{"compound": "rhombohedral Pb₄GeSe₃Te₂", "space_group": "#160", "method": "PET-OMat-S (machine-learned potential)", "remark": "without LO-TO splitting", "highest optical phonon frequency at Γ [cm⁻¹]": 149}
{"compound": "ilmenite-type lithium metaniobate", "system": "shear strain of +1.5% between the [11̄00] and [112̄0] directions", "method": "r²SCAN", "remark": "without LO-TO splitting", "highest optical phonon frequency at Γ [cm⁻¹]": 790, "measured": "unstrained LiNbO3 (R-3): highest zone-centre phonon = 738 cm⁻¹ (powder, Raman scattering)"}
{"compound": "InSc3Ag2", "space_group": "P4/mmm", "method": "LDA", "remark": "without LO-TO splitting", "highest optical phonon frequency at Γ [cm⁻¹]": 226}
{"compound": "L12 TaCo₃", "system": "under biaxial strain of -0.75% in the (001) plane", "method": "HSE06", "remark": "without LO-TO splitting", "highest optical phonon frequency at Γ [cm⁻¹]": 315}
{"compound": "MgCd3O4", "space_group": "P-43m", "system": "-0.75% uniaxial strain along [110]", "method": "PBEsol", "remark": "without LO-TO splitting", "highest optical phonon frequency at Γ [cm⁻¹]": 491}
{"compound": "trigonal IrAg₂CuAl₄", "space_group": "#156", "system": "ε = +1.6% along [112̄0], all other strain components zero", "method": "PET-MAD-S 1.6 (machine-learned potential)", "remark": "without LO-TO splitting", "highest optical phonon frequency at Γ [cm⁻¹]": 359}
{"compound": "orthorhombic Ag₂TiSe₃", "space_group": "#44", "system": "at the lattice parameters of Ag₂SnSe₃", "method": "PBEsol", "remark": "without LO-TO splitting", "highest optical phonon frequency at Γ [cm⁻¹]": 313}
{"compound": "tetragonal Ag₂CuAsTe₄", "space_group": "#82", "system": "under biaxial strain of -1% in the (110) plane", "method": "PET-OMAD-S (machine-learned potential)", "remark": "without LO-TO splitting", "highest optical phonon frequency at Γ [cm⁻¹]": 198}
{"compound": "monoclinic Be₂Si₂N₃Sb", "space_group": "#5", "method": "r²SCAN", "remark": "without LO-TO splitting", "highest optical phonon frequency at Γ [cm⁻¹]": 969}
{"compound": "tetragonal Cs₂GeCl₅Br", "space_group": "#107", "system": "ε = +1.6% along [110], all other strain components zero", "method": "PBEsol", "remark": "without LO-TO splitting", "highest optical phonon frequency at Γ [cm⁻¹]": 296}
{"compound": "alpha-elemental boron", "space_group": "#166", "system": "under an applied pressure of 2.5 GPa", "method": "PBEsol", "remark": "without LO-TO splitting", "highest optical phonon frequency at Γ [cm⁻¹]": 1197}
{"compound": "trigonal ordered Rb₀.₅K₁.₅NaSb", "space_group": "#156", "method": "r²SCAN", "remark": "without LO-TO splitting", "highest optical phonon frequency at Γ [cm⁻¹]": 151}